{"compound": "LaLuCu2O2Se2", "space_group": "P4mm, No. 99", "method": "r2SCAN+D3(BJ)-ATM", "volume [Å³ per atom]": 16.7}
{"compound": "Ba2Ga4Te3Se5", "space_group": "Pm", "method": "BEEF-vdW", "volume [Å³ per atom]": 33.3}
{"compound": "FeMn4", "space_group": "I4/m, No. 87", "system": "at 4 GPa", "method": "MEAM (force field)", "volume [Å³ per atom]": 12.0}
{"compound": "ZrGeO4 (zirconium germanate)", "space_group": "Cmmm, No. 65", "system": "(001) biaxial strain, ε = +1.5%", "method": "MACE-MPA-0 (machine-learned potential)", "volume [Å³ per atom]": 11.8, "observed": "unstrained ZrGeO4 (I41/a): volume = 10.41 Å³/atom (diffraction)"}